DFT results

crystal  symmetry  system  functional  remark  result  observed
HfSe2  I41/amd  -  SevenNet-l3i5 (machine-learned potential)  -  volume 27 Å³ per atom  -
CdGeTi<sub>2</sub>O<sub>6</sub>  R3  -  PBEsol+U  -  calculated band gap 1.5 eV  -
WS2  -  sheet, -0.75% uniaxial strain in its plane, at right angles to a shortest lattice vector  PBE  -  lattice constant a 3.204 Å; lattice constant b 5.681 Å; mean distance to the nearest neighbour 2.427 Å; height between the outermost atoms 3.496 Å; shortest distance from W to its first shell of neighbours 2.404 Å; longest distance from W to its first shell of neighbours 2.768 Å  -
PbTi2ZrO6  R32  -  PBEsol  -  net magnetic moment 0.2 μB per atom  -
Sn<sub>3</sub>S<sub>5</sub>Se  P3m1  -2.25% biaxial strain parallel to (0001), zero out-of-plane strain  PBE+D3(BJ)  -  calculated smallest direct gap 1.193 eV  -
Ti<sub>4</sub>Si<sub>3</sub>Ge  Pmmm  biaxial ε<sub>∥</sub> = +1%, (010) plane  PBEsol  -  calculated band gap 0.0 eV  -
Mg3Zn2Cd3Te8  Pm  -  PBEsol  doubtful: it includes the strain energy of another functional's geometry  formation energy -0.5 eV per atom  -
InAlSb2  I-42d  +3% biaxial strain in the (001) plane, other dimensions held  PBEsol  -  energy relative to the unstrained cell 17.81 meV/atom; mean in-plane stress, positive in tension 2.805 GPa  -
NaInFe<sub>4</sub>O<sub>8</sub>  F-43m  -  rSCAN  not the ground state; doubtful  largest spin moment on one atom 4.136 μB  -
MnFeTe<sub>2</sub>  -  ultrathin sheet  HSE06  -  net magnetic moment 1.6 μB per atom  -
cesium hafnium iodide (Cs<sub>2</sub>HfI<sub>6</sub>)  Fm-3m  -  HSE06@PBE  -  calculated band gap 3.3 eV  -
gallium oxide (Ga<sub>2</sub>O<sub>3</sub>)  R3m  -  PBEsol  -  lowest optical phonon at the zone centre (negative if imaginary) 125.7 cm⁻¹  -
bronze-phase titanium dioxide  -  -  PET-OMat-S (machine-learned potential)  -  volume 12 Å³ per atom  TiO2 (P42/mnm): volume = 10.40 Å³/atom (diffraction)
CdHgZnSe<sub>3</sub>  Cm  -  Stillinger-Weber (force field)  without LO-TO splitting  highest zone-center phonon frequency 309 cm⁻¹  -
Cd<sub>3</sub>Be<sub>2</sub>S<sub>5</sub>  R3m  -  PET-OMat-S (machine-learned potential)  -  lowest optical phonon at the zone centre (negative if imaginary) 32.82 cm⁻¹  -
Hf3Ti2O10  I4/mmm  -  r2SCAN  -  density 8.669 g/cm³; mean distance to the nearest neighbour 2.133 Å; lattice constant a 3.500 Å; lattice constant c 24.74 Å; mean distance from the Ti site to its 8 nearest neighbours 2.120 Å  -
beta-GaSe  P63/mmc  -  PBE+D3(BJ)  -  shear modulus (Hill average) 19.26 GPa; Young's modulus (Hill average) 47.91 GPa; energy relative to the P-6m2 structure 0.70 meV/atom  -
Hf<sub>2</sub>ZrS<sub>5</sub>Se  -  ultrathin sheet  HSE06  -  ionization potential 6.7 eV  -
niobium diantimonide (NbSb<sub>2</sub>)  C2/m  +1.6% biaxial strain parallel to (010), zero out-of-plane strain  r2SCAN  doubtful  density of states within about 0.2 eV of the Fermi level 0.135 states/eV per atom  -
Cs<sub>2</sub>TlFeF<sub>6</sub>  Fm-3m  -  PBEsol  -  largest spin moment on one atom 4.322 μB  -
LaYAl<sub>2</sub>O<sub>6</sub>  Pm  -  PBEsol  doubtful  hole mass (harmonic mean over directions) 1.808 m_e  -
HfOTe  P3m1  -  LAK  doubtful: it includes the strain energy of another functional's geometry  formation energy -2.0 eV per atom  -
InVCSn  P3m1  under an applied pressure of 0.5 GPa  PBE  -  net magnetic moment 0.2 μB per atom  -
pyrochlore Pb2Ta2O7  Fd-3m  at 12 GPa  HSE06  -  calculated smallest direct gap 2.491 eV  -